Computed values

Crystal, Symmetry, Case, Functional, Remark, Result, observed
CsGaBiH, "P3m1, no. 156", -, PBEsol, -, lattice parameter a 4.533 Å; c 6.519 Å; D_calc 5.906 g/cm³; average distance from each atom to its closest neighbor 2.214 Å; shortest interatomic distance d_min 1.641 Å, -
Pb3Hf2SnO9, P3m1, "Au substituting for Pb (site 3 of 3), 1 in 9", r²SCAN, -, lattice parameter a 5.800 Å; c 7.216 Å; mean dopant–neighbour distance over the 3 closest atoms 2.156 Å; volume change per atom -0.698 %, -
Fe3CoPt2Ni2, Pmmm, "Cu substituting for Fe (next to 4 Fe, 4 Ni and 4 Pt), 1 in 12", PBEsol, -, lattice parameter a 3.639 Å; cell length b 3.682 Å; c 7.204 Å; mean dopant–neighbour distance over the 12 closest atoms 2.594 Å; volume change per atom 0.112 %, -
Y4AsSe3, "Pm-3m, no. 221", "Lu_{Y} center (next to 2 As and 4 Se), 1 of 16 replaced", PBEsol, -, lattice parameter a 5.694 Å; mean dopant–neighbour distance over the 6 closest atoms 2.813 Å; volume change per atom -0.420 %, -
ZrV2B2, "I4/mmm, no. 139", -, PBEsol, -, lattice parameter a 3.388 Å; c 9.907 Å; D_calc 6.269 g/cm³; average distance from each atom to its closest neighbor 2.149 Å; shortest interatomic distance d_min 1.772 Å, -
ZrRh2Cu, "Fm-3m, no. 225", "Co_{Cu} center, 1 of 8 replaced", r²SCAN, "doubtful: the run may have ended in a false, metastable or unconverged electronic or spin state", lattice parameter a 6.222 Å; mean dopant–neighbour distance over the 8 closest atoms 2.649 Å; volume change per atom 0.261 %, -
Cr3Ir, "Pm-3n, no. 223", "Pb_{Ir} center, 1 of 8 replaced", r²SCAN, -, lattice parameter a 4.645 Å; mean dopant–neighbour distance over the 12 closest atoms 2.709 Å; volume change per atom 2.208 %, -
V3WMn4, "Pmmm, no. 47", -, r²SCAN, -, lattice parameter a 2.895 Å; cell length b 4.096 Å; c 8.165 Å; D_calc 9.544 g/cm³; average distance from each atom to its closest neighbor 2.476 Å; W–neighbour distance averaged over the 8 closest atoms 2.522 Å, -
TiS, "P6_3/mmc, no. 194", "Br_{S} center, 1 of 18 replaced", r²SCAN, -, lattice parameter a 3.280 Å; c 6.447 Å; mean dopant–neighbour distance over the 6 closest atoms 2.650 Å; volume change per atom 1.293 %, -
CdZn2S3, "Cm, no. 8", -, r²SCAN, -, lattice parameter a 14.57 Å; cell length b 3.905 Å; c 9.385 Å, -
InAl2NAs2, "I-4m2, no. 119", -, r²SCAN, -, lattice parameter a 3.824 Å; c 15.70 Å, -
WAl4, "P1, no. 1", "Pb_{W} center (11-fold site), 1 of 6 replaced", r²SCAN, -, lattice parameter a 5.276 Å; cell length b 5.308 Å; c 9.311 Å; mean dopant–neighbour distance over the 11 closest atoms 2.970 Å; volume change per atom 3.909 %, -
AuInTe2, "Pbcn, no. 60", -, r²SCAN+D3(BJ), -, lattice parameter a 6.300 Å; cell length b 13.03 Å; c 6.241 Å, -
LiAlP2S6, -, "Pb_{P} center in a sheet, 1 of 8 replaced", PBEsol, -, lattice parameter a 6.836 Å; cell length b 10.42 Å; out-of-plane distance between the outermost atoms 3.408 Å; mean dopant–neighbour distance over the 4 closest atoms 2.503 Å; relative change in area per atom 2.623 %, -
Zn8SSe7, "P3m1, no. 156", -, r²SCAN, -, lattice parameter a 3.976 Å; c 26.13 Å, -
HfVMn4, "F-43m, no. 216", "Ta_{Hf} center, 1 of 4 replaced", PBEsol, -, lattice parameter a 6.673 Å; mean dopant–neighbour distance over the 16 closest atoms 2.776 Å; volume change per atom -1.114 %, -
6R-TaS2, R3m, "Si substituting for S (site 3 of 4), 1 in 16", r²SCAN+D3(BJ), -, lattice parameter a 3.334 Å; c 35.46 Å; mean dopant–neighbour distance over the 3 closest atoms 2.593 Å; volume change per atom -1.249 %, -
Sr2Al3Sn, "R-3m, no. 166", "Tl_{Al} center, 1 of 12 replaced", r²SCAN, -, lattice parameter a 5.825 Å; c 15.39 Å; mean dopant–neighbour distance over the 6 closest atoms 3.080 Å; volume change per atom 1.878 %, -
Cu2SnTe3, Cm, "Re atom occupying a Sn lattice site, 1 in every 5 substituted", r²SCAN, -, lattice parameter a 7.436 Å; cell length b 12.87 Å; c 4.338 Å; mean dopant–neighbour distance over the 4 closest atoms 2.558 Å; volume change per atom -2.104 %, -
antifluorite Li2O, -, "Be_{Li} center, 1 of 32 replaced", r²SCAN, -, lattice parameter a 4.574 Å; mean dopant–neighbour distance over the 4 closest atoms 1.736 Å; volume change per atom 0.049 %, -
HfZr2TiN4, "P3m1, no. 156", -, r²SCAN, -, lattice parameter a 3.118 Å; c 10.77 Å; D_calc 8.514 g/cm³; average distance from each atom to its closest neighbor 2.237 Å; shortest interatomic distance d_min 2.193 Å, -
GeSb2Te4, R-3m, "P substituting for Te (next to 3 Ge and 3 Te), 1 in 16", PBEsol, -, lattice parameter a 4.202 Å; c 38.82 Å; mean dopant–neighbour distance over the 6 closest atoms 2.853 Å; volume change per atom -2.111 %, -
BaZn3Al4, P4/mmm, "Si substituting for Al, 1 in 16", r²SCAN, -, lattice parameter a 4.383 Å; c 8.388 Å; mean dopant–neighbour distance over the 9 closest atoms 2.858 Å; volume change per atom -0.328 %, -
antiperovskite Ca3SnO, -, "C_{O} center, 1 of 8 replaced", r²SCAN, -, lattice parameter a 4.842 Å; mean dopant–neighbour distance over the 6 closest atoms 2.418 Å; volume change per atom 1.441 %, -
β-FeSi2, -, "Br_{Fe} center (site 1 of 2), Br doping level: 4.17%", r²SCAN, -, lattice parameter a 9.977 Å; cell length b 7.741 Å; c 7.803 Å; mean dopant–neighbour distance over the 8 closest atoms 2.575 Å; volume change per atom 2.768 %, -
hexagonal WSi2, P6222, "C substituting for Si, 1 in 18", r²SCAN, -, lattice parameter a 4.570 Å; c 6.541 Å; mean dopant–neighbour distance over the 10 closest atoms 2.571 Å; volume change per atom -1.413 %, -
A15 Ti3Sb, -, -, r²SCAN, -, lattice parameter a 5.207 Å, a = 5.218 Å (diffraction)
Ba3GaO5, "I4/mcm, no. 140", -, r²SCAN, -, lattice parameter a 7.224 Å; c 11.85 Å, -
In6GaP6Sb, "Cm, no. 8", -, r²SCAN, -, lattice parameter a 7.261 Å; cell length b 4.192 Å; c 24.22 Å, -
Ti2W, "P-3m1, no. 164", "Nb_{Ti} center, 1 of 36 replaced", r²SCAN, -, lattice parameter a 4.491 Å; c 2.803 Å; mean dopant–neighbour distance over the 14 closest atoms 2.957 Å; volume change per atom 0.160 %, -
L12 ScGa3, "Pm-3m, no. 221", "Zn_{Ga} center, 1 of 24 replaced", r²SCAN, -, lattice parameter a 4.068 Å; mean dopant–neighbour distance over the 12 closest atoms 2.862 Å; volume change per atom -0.788 %, -
Hg2Zn4SeTe5, "Cm, no. 8", "Al_{Hg} center (next to 2 Se and 2 Te), 1 of 6 replaced", r²SCAN, -, lattice parameter a 14.52 Å; cell length b 4.390 Å; c 12.39 Å; mean dopant–neighbour distance over the 4 closest atoms 2.565 Å; volume change per atom -0.193 %, -